DFT results

monoclinic Ca4LaB3O10 [Cm, #8], pressurized to 5 GPa / r²SCAN / average volume per atom: 12.4 A^3/atom [expt.: Ca4LaB3O10 (Cm) at ambient pressure: volume 13.01 Å³/atom (diffraction)]
hexagonal Zr3NiPdCuAl3 [P-6, #174] / r²SCAN / average volume per atom: 16.7 A^3/atom